Simulation summary

Ruddlesden–Popper Sr3Ti2O7 in I4/mmm, pH: 7, window: pH by a Pourbaix diagram (r2SCAN, with tabulated energies of ions and oxides) → energy above the Pourbaix hull at pH = 7 and E = 1.23 V 0.25 eV/atom, proportion of atoms other than O and H forming aqueous or gaseous species at 1.23 V and pH 7 60 %, volume of oxygen-bearing solid decomposition products relative to the original volume at 1.23 V and pH 7 0.4
Ta5Re2Os8Al5 in I4/m, pH: 7 by a Pourbaix diagram (r2SCAN, with tabulated energies of ions and oxides) → energy above the Pourbaix hull at pH = 7 and E = 1.23 V 6.06 eV/atom, proportion of atoms other than O and H forming aqueous or gaseous species at 1.23 V and pH 7 50 %, volume of oxygen-bearing solid decomposition products relative to the original volume at 1.23 V and pH 7 1.0